Simulation summary

rhombohedral MgZnSiGeO6 [#146] was studied in MACE-MPA-0 (machine-learned potential), where its B0 equals 162 GPa.
B2 ZrOs was studied in DFT (PBE), where its density of states N(E) averaged over approximately EF ± 0.4 eV equals 0.239 states/eV per atom.
Within revPBE, rutile CrO2 [#136] (remark: doubtful: the average over energy may be far from the value at the Fermi level itself, and can even change the other way) is found to have a near-EF spin polarization of 99.55 %.
Within DFT (PBEsol), the (110) face of chalcopyrite CdGeAs2 (4.2 Å thick layer) is found to have a calculated Eg^dir of 1.004 eV. As measured, bulk CdGeAs2 (I-42d) has a band gap of 0.53 eV.
The (110) face of C49-TiSi2 (10.3 Å thick layer) was studied in rev-vdW-DF2, where its electron work function equals 3.68 eV. In experiments on TiSi2 (Fddd), the work function is 3.95 eV.
monoclinic Pd3PtHg2Te6 [#12] was studied in DFT (PBEsol) (remark: doubtful), where its heat of formation equals -0.29 eV/atom.
Within PBE+D3(BJ), As substituting for S (site 1 of 2) in TaS2 [R-3m] (1 in 16) is found to have a density of states N(E) averaged over approximately EF ± 0.4 eV of 0.441 states/eV per atom.
The (100) face of tetragonal Cu2TlSe2 [#139] (7.6 Å thick layer) was studied in WC, where its electron work function equals 5.00 eV.
The (100) face of tetragonal WGe2 [#139] (5.0 Å thick layer) was studied in r2SCAN+rVV10, where its electron work function equals 4.88 eV.
The (100) face of anatase-type ZrO2 (4.0 Å thick layer) was studied in AM05, where its calculated band-gap energy equals 3.88 eV. When bulk ZrO2 (P21/c) is measured, the band gap is 5.5 eV.
An As atom occupying a Ge lattice site in tetragonal YCo2Ge2 [#139] (1 of 10 replaced) was studied in optB86b-vdW (remark: doubtful: the average over energy may be far from the value at the Fermi level itself, and can even change the other way), where its density of states N(E) averaged over approximately EF ± 0.4 eV equals 0.699 states/eV per atom.
Se substituting for Cl in Cs2PtCl6 [Fm-3m] (1 in 24) was studied in r2SCAN0, where its calculated occupied-unoccupied gap equals 2.660 eV, its total spin magnetic moment of the cell equals 1 μ_B and its largest atomic spin magnetic moment equals 0.561 μ_B.
Within SCAN, orthorhombic ordered Si0.5Ge0.5O2 [#20] (remark: doubtful: it includes the strain energy of another functional's geometry) is found to have an alloy formation enthalpy from the P41212 parent compounds SiO2 and GeO2 of 13.36 meV/atom.
Within PET-OMAD-S (machine-learned potential), a neutral Ga-site vacancy (site 1 of 3) in orthorhombic ordered In0.375Ga0.625As [#38] (32-atom supercell, referenced to the pure elements) is found to have a defect formation enthalpy ΔHf of 2.88 eV.
Within r2SCAN meta-GGA, the (100) face of orthorhombic TiNbSi4 [#51] (3.6 Å thick layer) (remark: doubtful: it includes the strain energy of another functional's geometry) is found to have a surface energy γ of 1.71 J m-2.
A neutral Ga-on-In antisite defect (site 1 of 3) in monoclinic In3GaAl2N6 [#8] (36-atom supercell, referenced to the pure elements) was studied in MACE-MPA-0 (machine-learned potential), where its defect formation enthalpy ΔHf equals -1.18 eV.
Within WC, the (100) face of orthorhombic ordered Sn0.25Si0.75 [#31] (H-terminated 6.0 Å slab) is found to have an electron affinity χ of 3.39 eV.
An As atom occupying a Se lattice site (site 2 of 4) in monoclinic ordered Hf0.75Zr0.25Se2 [#10] (1 of 16 replaced) was studied in r2SCAN+D3(BJ), where its ΔE_sub equals 2.29 eV.
GaAlPSb [R3m] was studied in DFT (PBE), where its a-axis lattice constant equals 4.133 angstrom, its c-axis length equals 20.39 angstrom, its density equals 4.121 g/cc, its average distance from each atom to its closest neighbor equals 2.467 angstrom and its minimum atomic pair distance r_min equals 2.393 angstrom.
A Si atom occupying an Al lattice site (next to 5 Al and 6 Cu) in eta2-AlCu [#12] (1 of 15 replaced) was studied in PET-OMat-S (machine-learned potential), where its ΔE_sub equals 0.68 eV.
The (110) face of bcc Fe (10.0 Å thick layer) was studied in PW91, where its electron work function equals 4.83 eV. Experiment gives the (110) surface of Fe (Im-3m) a work function of 5.05 eV (bcc, single crystal, (110) face).
A P atom occupying a Si lattice site in 3C-SiC (1 of 16 replaced) was studied in SevenNet-l3i5 (machine-learned potential), where its ΔE_sub equals 0.70 eV.
The (010) face of monoclinic GeSiN2O [#9] (5.6 Å thick layer) was studied in DFT (PBEsol), where its surface energy γ equals 1.90 J m-2.
Within PBE+D4, a neutral Cl-on-As antisite defect in trigonal Ca2AsCl [#156] (36-atom supercell, +1.5% in-plane biaxial strain, (0001)-oriented in the ordered crystal's frame) is found to have a largest atomic spin magnetic moment of 0.000 μ_B.
Within vdW-DF-cx, rhombohedral ordered Hf0.5Zr0.5 [#166] (remark: doubtful: it includes the strain energy of another functional's geometry) is found to have a heat of formation of 0.07 eV/atom.
The (11-20) surface of wurtzite AlP [P63mc] (9.7 Å film) was studied in r2SCAN meta-GGA (remark: doubtful: it includes the strain energy of another functional's geometry), where its surface energy γ equals 0.94 J m-2.
Bi3SbS2TeSe3 [Cm] was studied in r2SCAN+rVV10, where its heat of formation equals -0.39 eV/atom.
P substituting for Te in SnGeSTe [R3m] (1 in 7) was studied in r2SCAN meta-GGA, where its ΔE_sub equals 0.73 eV.
Within DFT (PBEsol), rhombohedral Cs2LiGaCl6 [#166] is found to have a V/N of 25.8 Å³/atom.
Within DFT (PBE), the (100) face of D022 ZrAl3 [#139] (5.9 Å thick layer) is found to have an electron work function of 4.12 eV. In experiments on ZrAl3 (phase not stated), the work function is 3.31 eV (1400 K, approximate).
The (11-20) face of trigonal ordered Sc0.5Al0.5N [#156] (6.7 Å thick layer) was studied in DFT (PBEsol), where its surface energy γ equals 1.58 J m-2.
cubic RuSi2 [#225] was studied in DFT (PBE), where its a-axis lattice constant equals 5.676 angstrom, its density equals 5.712 g/cc, its average distance from each atom to its closest neighbor equals 2.458 angstrom and its Ru–neighbour distance averaged over the 8 closest atoms equals 2.458 angstrom.